First-principles data

* Y2GaSn intermetallic in P21/m: r2SCAN meta-GGA states at Fermi level with spin-orbit coupling 0.65 per eV per atom
* cesium magnesium hydride (Cs3MgH5) in I4/mcm: r2SCAN meta-GGA volume 24.6 Å³/atom [lab value: volume 24.90 Å³/atom (diffraction)]
* KVHSe2O7 in P21/m: r2SCAN+U distance to the next valence band of its spin 1.02 eV
* magnesium ruthenium gallium phosphide (Mg2Ru5GaP2) in P4/mbm: r2SCAN meta-GGA quadrupole coupling size (Ga) 19.3 MHz, highest NQR line (Ga) 9.64 MHz, field gradient Vzz (P) 1.72 ×10²¹ V/m², field gradient's asymmetry (P) 0.39
* CsRbGa2As2O7 in Imm2: r2SCAN meta-GGA shear modulus 17.4 GPa, Young's modulus 47.0 GPa, Poisson ratio 0.35, density 4.16 g/cm³, hydrostatic bulk modulus 48.7 GPa, universal anisotropy index 1.7
* Ir2CrGa intermetallic in P4/mmm: r2SCAN meta-GGA wavelength (dip in reflectance) 540 nm, reflectance (dip in reflectance) 52 %
* Li6MnFe(CO3)2(PO4)2 in Pm: r2SCAN+U energy above hull 57 meV/atom, density 2.86 g/cm³
* strontium palladium silicide (Sr3Pd4Si2) in C2/m: r2SCAN meta-GGA width of hyperbolic range 0.00 eV, mean interband ε2 from 800 to 2500 nm 25
* barium copper aluminum fluoride (Ba2CuAlF9) in P21: r2SCAN meta-GGA volume 14.0 Å³/atom
* Er2Au2Sn intermetallic in P42/mnm: r2SCAN meta-GGA shear modulus 40.9 GPa, Young's modulus 107 GPa, Poisson ratio 0.31, density 12.5 g/cm³, hydrostatic bulk modulus 92.2 GPa, universal anisotropy index 0.34
* C7H8O2S in P21/c: r2SCAN+rVV10 shifted to the HSE06 gap refractive index at long wavelengths 1.74, electronic permittivity 3.03, refractive index at 589 nm 1.78, birefringence at long wavelengths 0.160, birefringence at 589 nm 0.178, Abbe number 28
* TiV2Ru3 in P4/mmm: r2SCAN meta-GGA field gradient Vzz (Ti) 0.27 ×10²¹ V/m², field gradient's asymmetry (Ti) 0.00, quadrupole coupling size (Ti) 1.63 MHz, highest NQR line (Ti) 0.350 MHz, field gradient Vzz (V) -0.44 ×10²¹ V/m², field gradient's asymmetry (V) 0.00